C6 Si5 Sn1 [P3m1, no. 156] / GFN1-xTB (tight binding) / mean electron effective mass: 0.83 electron masses
ideal β-cristobalite GaPO4 / r2SCANh+SOC / theoretical band gap: 6.20 eV [experimental value: GaPO4 (P3121): band gap 7.1 eV]